DFT results

At the r²SCAN+SOC level, the (110) cubic CuMgPdZr surface (F-43m) (film 11.3 angstroms in thickness) shows an electron work function of 3.8 eV.
According to PBEsol+DMFT, cubic AlCoCuIr (F-43m) has a largest lasting magnetic moment of any d shell in the paramagnetic regime of 0.689 μB, a largest equal-time local magnetic moment of any d shell of 1.516 μB and a quasiparticle mass enhancement factor m*/mb of 1.720.
At the r²SCAN+D3(BJ) level, InAlSe3 (Cmc21) shows an average volume per atom of 26 Å³/atom.
At the HSE06+D3 level, rocksalt barium oxide shows a calculated energy band gap of 3.3 eV. Experimentally, it has a band gap of 3.95 eV.
At the AM05 level, Mn at the Ta position in orthorhombic tantalum pentoxide (Pmmn) (doped with 25% manganese) shows a total spin magnetic moment of the cell of 2 μB and a largest single-site spin moment (m_max) of 1.673 μB.
According to r2SCAN meta-GGA, tetragonal SbTaTi2 (P42/mmc) has a unit cell dimension a of 5.200 Å and a unit-cell edge length c of 5.284 Å.
At the r2SCAN meta-GGA level, the (11-20) trigonal Al3NiPt surface (P3m1) (film 8.2 angstroms in thickness) shows a γ_surf of 1.7 J/m2.
At the r2SCAN meta-GGA level, Sn at the Se position in zincblende zinc selenide (site fraction 1/16) shows a calculated widest DOS gap near the Fermi level EF of 0.620 eV and a calculated gap between the highest occupied and lowest unoccupied levels of 0.000 eV. In experiments on ZnSe (F-43m), the band gap is 2.7 eV (p-type).
According to r²SCAN+D3(BJ)-ATM, MgZn2V2O8 (C2/m) has a hole effective mass (harmonic mean over directions) of 1.460 m_0, a highest zone-center phonon frequency of the computed cell of 868.1 cm^-1 and a ΔH_mix relative to Mg3V2O8 (R-3m) and Zn3V2O8 (R-3m) of -1.515 meV per atom.
According to DFT (PBEsol), the (001) NaCl-type uranium arsenide surface (film 14.2 angstroms in thickness) has an average nearest-neighbor distance ⟨dNN⟩ of 2.801 Å, a film thickness t from the outermost nuclear positions of 11.71 Å and a min. internuclear distance of 2.742 Å.
According to PBEsol+DMFT, the (010) orthorhombic GaNiV4 surface (Cmmm) (film 12.4 angstroms in thickness) has a largest lasting magnetic moment of any d shell in the paramagnetic regime of 0.671 μB, a largest equal-time local magnetic moment of any d shell of 2.099 μB and a quasiparticle mass enhancement factor m*/mb of 1.522.
At the DFT (PBEsol) level, a freestanding sheet of trigonal F2O6P2Zr (P-3m1) (1-layer-thick film) shows a calculated energy band gap of 4.0 eV.